Computed values

Ni11Zr9 (I4/m, tetragonal) / r²SCAN / magnetization M 0.00 μB/atom
calcite-type GaBO3 (R-3c) / r²SCAN / formation energy -2.33 eV per atom
F6PbPt (R-3m, rhombohedral) / r2SCAN+rVV10 / calculated Eg 2.39 eV
InIrS (P21/c) / HSE06 / calculated direct gap Eg^dir 0.64 eV
CuNa2P (Cmcm, orthorhombic) / r²SCAN / crystallographic density Dx 3.01 g/cm3 / E_hull (compound itself excluded from the hull) -37 meV per atom / atomization energy per atom 2.83 eV per atom
FeMn2NbO6 (R3, rhombohedral), element: Li / r2SCAN+U / calculated bandgap of the Li-filled structure 2.01 eV
NiSbU (F-43m, cubic) / PBE / highest magnetic moment on any atom 2.02 Bohr magnetons / magnetization 0.00 T / abs(P(EF)) 0.0 % / min(E_non-FM) − EFM -59 meV per magnetic atom
Sb3Ti5Zn (P6_3/mcm, hexagonal) / PBEsol / magnetization M 0.00 μB/atom
Br4CrFe (Pc, monoclinic) / r2SCAN+U+rVV10 / formation energy -0.89 eV per atom
F3Mn (C2/c, monoclinic) / r2SCAN+rVV10 / highest magnetic moment on any atom 3.31 Bohr magnetons / magnetization 0.94 T / abs(P(EF)) 100 % / min(E_non-FM) − EFM 21 meV per magnetic atom; vs measured: ordered moment = 4 μB (monoclinic, for Mn, 4.2 K)
Sb2Se2S (R-3m) / HSE06 / calculated direct gap Eg^dir 0.31 eV; vs measured: Sb2Se2S (alloy, Pnma): band gap = 1.25 eV (nanostructure, optical absorption)
NdNi2O4 (I4_1/a, tetragonal) / PBE / crystallographic density Dx 6.72 g/cm3 / E_hull (compound itself excluded from the hull) -26 meV per atom / density of states at the Fermi level 0.58 per eV per atom
RbScCl3 (P63/mmc) / r2SCAN+D3 / formation energy -2.31 eV per atom
Ba2CrO6Ru (P6_3mc, hexagonal), transition: Curie / r2SCAN linear response, mean field / Curie temperature TC in the mean-field approximation (linear-response method) 960 K
full-Heusler Ga2LiRh / PBE / volume per atom 14.0 Å³/atom; vs measured: volume = 13.55 Å³/atom (diffraction)
Be4MoZr (F-43m, cubic) / r²SCAN / formation energy -0.17 eV per atom
CaLiP (P6_3/mmc, hexagonal) / LAK / E_hull (compound itself excluded from the hull) 21 meV per atom
As2Ba2Zn (Ibam, orthorhombic) / HSE06 / calculated direct gap Eg^dir 1.36 eV / crystallographic density Dx 5.29 g/cm3 / E_hull (compound itself excluded from the hull) -68 meV per atom
α-Li3N / DD-r2SCANH / calculated Eg 2.66 eV; vs measured: band gap = 2.2 eV (300 K)
In2MgNa2S5 (R3m, rhombohedral) / r²SCAN / volume per atom 20.6 Å³/atom
orthorhombic CoLa2O4 (Cmce, orthorhombic) / r2SCAN+U+rVV10 / highest magnetic moment on any atom 2.47 Bohr magnetons / magnetization 0.00 T / min(E_non-FM) − EFM -85 meV per magnetic atom; vs measured: ordered moment = 2.9 μB (for Co)
CrGd2S4 (I-42d, tetragonal) / PBE / crystallographic density Dx 4.75 g/cm3 / E_hull (compound itself excluded from the hull) 101 meV per atom / atomization energy per atom 4.97 eV per atom
LiFeAs (P-62m) / r²SCAN / highest magnetic moment on any atom 2.93 Bohr magnetons / magnetization 0.00 T / abs(P(EF)) 0.0 % / min(E_non-FM) − EFM -223.5 meV per magnetic atom
Rb2NaLaSb2 (P-4m2) / r²SCAN / volume per atom 41.0 Å³/atom
Ba2Bi2OYb2 (I4/mmm, tetragonal) / r2SCAN+rVV10 / formation energy -1.79 eV per atom
PrPt2Si2 (P4/nmm, tetragonal) / PBE / compression modulus 147 GPa
CCr3N (Cmcm, orthorhombic), nonmagnetic calculation / r²SCAN / formation energy -0.13 eV per atom
LaB3O6 (Cc), no spin / PBE / crystallographic density Dx 4.58 g/cm3 / atomization energy per atom 6.88 eV per atom; vs measured: LaB3O6 (C2/c): density = 4.219 g/cm³ (single crystal, calculated from X-ray cell)
BaCuP (P6_3/mmc, hexagonal) / PBE / volume per atom 23.6 Å³/atom
LiNbS4Sr (I-4, tetragonal) / PBE / formation energy -1.34 eV per atom
LaPS4Th2 (Pmc2_1, orthorhombic) / r²SCAN / volume per atom 24.6 Å³/atom
AsCePTh (I4_1md, tetragonal) / r²SCAN / formation energy -1.73 eV per atom